We ran PBEsol on In2Ge2O7 (Fd-3m) (+1.5% biaxial strain in the (111) plane, other dimensions held) and found that its conduction-band effective mass is 0.17 mₑ. When C10H7N3 (P-1) (+2.4% biaxial strain in the (010) plane) is calculated with PET-MAD-S 1.6+D3(BJ) (machine-learned potential), the E(ε) − E(0) is 0.623 meV/atom and the average of the two in-plane principal stresses (tension taken as positive) is 0.442 GPa. When monoclinic Li2MgS2SiTe2 (#5) is calculated with HSE06, the volume is 24.5 Å3/atom. When orthorhombic Cu3Rh5 (#65) is calculated with HSE06, the calculated E_gap is 0.00 eV. When chalcopyrite ZnGeP2 (I-42d) (-1% biaxial strain in the (110) plane) is calculated with HSE06, the lattice strain Δd/d_0 of the (110) planes is 0.521 %. When tetragonal O3Se (#114) (at 6 GPa) is calculated with r2SCAN+D3(BJ), the volume is 12.2 Å3/atom. Experiment gives O3Se (P-421c) at ambient pressure a volume of 15.32 Å³/atom (diffraction). When thortveitite-type In2O7Si2 (+0.8% uniaxial strain along [001]) is calculated with LDA, the calculated direct gap E_g,dir is 2.791 eV. We ran SevenNet-l3i5 (machine-learned potential) on hexagonal C2Sc3Sn (#194) and found that its lowest zone-centre optic mode frequency (negative when imaginary) is 53.96 cm^-1. We ran PBEsol0 on YInCl6 (C2/c) (remark: doubtful: it includes the strain energy of another functional's geometry) and found that its E − E(C2 ordering) is -6.525 meV/atom. We ran PBEsol on trigonal FeH6LiNa2 (#164) (spins 120° spiral) and found that its magnetization M is 0.00 μB per atom. When 2H-S2Ta is calculated with r2SCAN+D3(BJ), the calculated density is 6.934 g/cm3, the nearest-neighbor distance averaged over all atoms is 2.467 Å, the lattice constant a is 3.321 Å, the length of lattice vector c is 12.29 Å and the minimum nearest-neighbour distance for Ta is 2.467 Å. Experiment gives S2Ta (P63/mmc) a density of 6.86 g/cm³ (hexagonal) and a = 3.315, c = 12.1 Å (2H(a)). When C5As4 (R3c) is calculated with optB88-vdW, the hole effective mass (harmonic mean over directions) is 0.983 mₑ. We ran mBJ on tetragonal LaN4Rb2Re (#82) and found that its calculated direct gap E_g,dir is 3.014 eV. When tetragonal ErOSn (#129) is calculated with PBEsol, the calculated density is 8.425 g/cm3, the nearest-neighbor distance averaged over all atoms is 2.488 Å, the lattice constant a is 3.929 Å, the length of lattice vector c is 7.712 Å and the mean Er-site bond distance (CN = 4) is 2.215 Å. When cubic AuNb3 (#223) (-3.6% biaxial strain in the (001) plane) is calculated with AM05, the calculated E_gap is 0.00 eV. Experimentally, unstrained AuNb3 (Pm-3n) has a band gap of 0 eV (a metal, no gap). When SrTa4O11 (P6322) (-1% uniaxial strain along [1-100]) is calculated with r2SCAN, the volume is 13.2 Å3/atom. In experiments on unstrained SrTa4O11 (P6322), the volume is 13.05 Å³/atom (295 K, diffraction).